Computed values

[r2SCAN+U+rVV10 and HSE06] MnI2 (manganese iodide) (P-3m1): ε(0) = 8.4
[r2SCAN and r2SCAN+rVV10] orthorhombic barium bromide: ε(0) = 9.4
[r²SCAN] Ba2N3P (P-1): ε(0) = 22.1
[r2SCAN and r2SCAN+rVV10] HfS2 (R-3m): ε(0) = 25.5 [measured: HfS2 (CdI2 type, P-3m1): static permittivity = 23.1 (in the basal plane, 298 K, from oscillator fit to reflectance, infrared reflectance)]
[r2SCAN and r2SCAN+rVV10] AgBi2FO3 (P2_1/m): ε(0) = 42.1
[r2SCAN+U and HSE06] 12R-Ba4CeMn3O12: ε(0) = 23.3
[r²SCAN] LaInO3 (lanthanum indate) (P6_3cm): ε(0) = 14.3 [measured: LaInO3 (orthorhombic perovskite, Pnma): static permittivity = 23.7 (single crystal)]
[r²SCAN] La2W3O12 (lanthanum(III) tungstate) (C2/c): ε(0) = 11.0
[r2SCAN and r2SCAN+rVV10] BaCuSTe2Y (Cmcm): ε(0) = 14.5
[r2SCAN and r2SCAN+rVV10] AgAlSiTe4 (I-4): ε(0) = 10.4
[r²SCAN] Li2(BH4)(NH2) (R-3): ε(0) = 4.9
[r2SCAN+U and HSE06] BaCoTeO6 (C2): ε(0) = 11.6